{"compound": "Zr3Mn2Ga6", "space_group": "Pmmn", "method": "r2SCAN", "magnetization M [μB per atom]": 0.00}
{"compound": "SiAs2Se4", "space_group": "#166", "method": "rev-vdW-DF2", "theoretical energy gap [eV]": 0.15}
{"compound": "Sc2Pt5Ga", "space_group": "Cmmm", "method": "r2SCAN", "crystal density [g/cm³]": 14.87, "formation energy with respect to competing phases [meV atom⁻¹]": -5, "atomization energy per atom [eV atom⁻¹]": 6.02, "electronic density of states at the Fermi level N(E_F) [per eV per atom]": 0.40}
{"compound": "Bi4Sb3Te", "space_group": "#6", "method": "r²SCAN+rVV10", "atomic volume [Å³/atom]": 32.7}
{"compound": "holmium cobalt gallium germanide (HoCoGa3Ge)", "space_group": "#139", "method": "r²SCAN+rVV10", "remark": "4f moments left out; the magnetic order is undecided", "site magnetic moment (max.) [μ_B]": 0.89, "magnetisation μ_0M [T]": 0.08, "modulus of the electron spin polarization P(E_F) [%]": 1, "ferromagnetic stabilization energy relative to the lowest competing magnetic order [meV per magnetic atom]": 0.0}
{"compound": "Hf3ZrBN3", "space_group": "#221", "method": "r2SCAN", "crystal density [g/cm³]": 11.53, "formation energy with respect to competing phases [meV atom⁻¹]": 8, "atomization energy per atom [eV atom⁻¹]": 7.35, "electronic density of states at the Fermi level N(E_F) [per eV per atom]": 0.26}
{"compound": "Hf3GeO8", "space_group": "I-42m", "system": "element: O", "method": "r²SCAN-L", "mean ¹⁷O NMR shielding constant [ppm]": -6, "σ(¹⁷O) spread between sites [ppm]": 218}
{"compound": "mercury gallium aluminum oxide (HgGaAlO4)", "space_group": "#74", "method": "r2SCAN", "crystal density [g/cm³]": 7.63, "formation energy with respect to competing phases [meV atom⁻¹]": 75, "atomization energy per atom [eV atom⁻¹]": 4.57}
{"compound": "Ca4SiP4", "space_group": "#218", "method": "r2SCAN", "incompressibility [GPa]": 61}
{"compound": "sodium zinc germanide (NaZnGe)", "space_group": "#187", "system": "(0001) face, slab: large", "method": "the study of adsorption in BEEF-vdW (on RPBE's structures)", "Bayesian error estimate σ for the adsorption energy of hydrogen (BEEF-vdW) [eV]": 0.11, "standard deviation σ_BEEF of the binding energy of adsorbed CO [eV]": 0.12, "BEEF-vdW ensemble uncertainty in the adsorption energy difference between H and CO [eV]": 0.14}
{"compound": "pucherite (BiVO4)", "system": "gap: HSE06, wavelength: 589, thickness: 500", "method": "HSE06 (with r²SCAN's spin-orbit coupling added)", "theoretical band gap including spin-orbit coupling [eV]": 3.57, "theoretical difference between the minimum direct and fundamental band gaps including spin–orbit coupling [eV]": 0.00}
{"compound": "pyrochlore Y2Ti2O7", "space_group": "Fd-3m", "method": "r²SCAN+U", "atomic volume [Å³/atom]": 11.7, "lab value": "volume = 11.70 Å³/atom (293 K, diffraction)"}